tetragonal zircon BiVO4 [I41/amd, tetragonal], uniaxial strain ∥ [001]: +0.75% by PBEsol → average volume per atom 14.3 A^3/atom; vs observed: unstrained BiVO4 (I41/amd): volume 14.63 Å³/atom (diffraction)
MgZnPbSnTe4 [P2/m, monoclinic] by r²SCAN → average volume per atom 29.2 A^3/atom
NbHf2Se2Te4 [P3m1] by optPBE-vdW → average volume per atom 29.5 A^3/atom
Cd6S5Te [R3, rhombohedral], uniaxial strain ∥ [1-100]: +1% by HSE06 → average volume per atom 27.1 A^3/atom
HfIr6Sn [P4/mmm, tetragonal] by PET-OMat-S (machine-learned potential) → average volume per atom 15.7 A^3/atom
Ba4SO3 [P-43m, cubic] by r²SCAN → average volume per atom 29.4 A^3/atom
Sr5Mn5O13 [P4/m, tetragonal] by PET-OMat-S (machine-learned potential) (remark: not the ground state) → average volume per atom 12.9 A^3/atom; vs observed: volume 12.29 Å³/atom (293 K, diffraction)
Pd2AgCu2In [P-6m2] by r²SCAN → average volume per atom 15.2 A^3/atom
IrIn2 [Fddd], -0.75% uniaxial strain along [100] by HSE06 → average volume per atom 19.8 A^3/atom
MgZn4Se2Te3 [R3m, rhombohedral], uniaxial strain ∥ [11-20]: -2% by PBEsol → average volume per atom 26.4 A^3/atom
Ag6AlSn3 [Cm] by PBEsol → average volume per atom 19.3 A^3/atom
CuNi2Sn [P4/mmm] by PET-OMat-S (machine-learned potential) → average volume per atom 13.3 A^3/atom; vs observed: CuNi2Sn (Fm-3m): volume 13.05 Å³/atom (diffraction)